| Crystal | Space group | Case | Functional | Remark | Average volume per atom [Å³/atom] | lab value |
|---|---|---|---|---|---|---|
| GaAl2Te3 | C2/m | - | r2SCAN+rVV10 | - | 31.2 | - |
| Gd2Sn1.5Ru0.5O7 | Fd-3m | statistically disordered mixed crystal | r²SCAN | - | 12.8 | - |
| magnesium metaniobate | P42/mnm | - | r²SCAN | - | 11.4 | MgNb2O6 (Pbcn): volume 11.31 Å³/atom (diffraction) |
| MnSiO3 | C2/c | - | r2SCAN+U | - | 11.6 | MnSiO3 (P-1): volume 11.60 Å³/atom (diffraction) |
| Ca2RhB | C2/m | - | r2SCAN+rVV10 | - | 23.3 | - |
| TiHfCuSn (Ti fraction 0.5) | P63mc | statistically disordered mixed crystal | r²SCAN | - | 17.7 | - |
| Fe0.5Mn0.5Pt | P4/mmm | statistically disordered mixed crystal | r²SCAN | One of its two starts of the spins gave no result, and may have been far lower, so its energies are only upper limits | 14.4 | - |
| Ag8In | I4/mmm | - | r²SCAN | - | 17.8 | - |
| Sc2GeS | R-3m | - | r²SCAN | - | 19.5 | - |
| ZnAl1.5Ga0.5O4 | Fd-3m | random alloy | r²SCAN | - | 9.6 | - |
| Bi2Te3-type In2Te3 | R-3m | - | r2SCAN+rVV10 | - | 30.9 | In2Te3 (F-43m): volume 35.18 Å³/atom (diffraction) |
| Y5ZrN6 | C2/m | - | r²SCAN | - | 14.1 | - |
| Ir1.476Rh0.524P | Fm-3m | random alloy | r²SCAN | - | 14.2 | - |
| Cu1.5Ag1.5PSe4 | Pmn21 | statistically disordered mixed crystal | r²SCAN | - | 22.5 | - |
| Hf3ZrSe8 | R-3m | - | r2SCAN+rVV10 | - | 26.0 | - |
| HAsTeO5 | P21/c | - | r2SCAN+rVV10 | - | 12.7 | - |